DFT results

r²SCAN+rVV10 run on Sr2FeO3Cl (P4/nmm, tetragonal) finished: net magnetic moment μ = 0.00 μB/atom
r2SCAN run on LiAgF4 (C2/c, monoclinic) finished: D_calc = 4.42 g/cm3, E_hull (compound itself excluded from the hull) = -47 meV/atom, crystal binding energy relative to isolated atoms = 3.22 eV atom⁻¹
r²SCAN+rVV10 run on beta-diniobium nitride finished: ΔEf = -1.10 eV atom⁻¹; vs experiment: formation enthalpy = -255.6 kJ/mol (298.15 K, combustion bomb calorimetry)
r2SCAN run on Ni4Co3MnO8 (R-3m) finished: volume = 9.4 Å3/atom
r²SCAN+U+rVV10 run on Cs3W2NCl10 (I4/mmm, tetragonal) finished: volume = 30.0 Å3/atom
PBE run on VPt (P4/mmm, tetragonal) finished: B0 = 244 GPa
r2SCAN run on europium arsenate (I41/amd, tetragonal) (remark: the magnetic order is undecided) finished: net magnetic moment μ = 1.00 μB/atom
HSE06 run on ordered Cs1.5Li1.5As (P-62m, hexagonal) finished: theoretical min. direct gap = 0.74 eV
r2SCAN run on BaTiWO6 (P321, trigonal) finished: volume = 14.9 Å3/atom
r²SCAN+U run on BaFe4O7 (Pm, monoclinic) finished: D_calc = 4.66 g/cm3, E_hull (compound itself excluded from the hull) = 128 meV/atom
r2SCAN run on Li3FeVO5 (Cm) finished: volume = 8.6 Å3/atom
r2SCAN run on Y4Ni4Si7 (Cmcm, orthorhombic) finished: ΔEf = -0.83 eV atom⁻¹
r²SCAN+D4 run on As4O4F12 (C222) finished: theoretical min. direct gap = 4.64 eV
r²SCANh run on lead(II) fluoride (P63/mmc, hexagonal) finished: theoretical band gap = 5.26 eV; vs experiment: PbF2 (phase not stated): band gap = 5.8 eV (300 K)
r2SCAN run on BaHfTe3 (P63/mmc, hexagonal) finished: theoretical band gap = 0.00 eV
r2SCAN run on Ba2FeRhO6 (R-3m, rhombohedral) finished: D_calc = 6.58 g/cm3, E_hull (compound itself excluded from the hull) = 0 meV/atom, crystal binding energy relative to isolated atoms = 5.19 eV atom⁻¹, Fermi-level density of states = 0.33 per eV per atom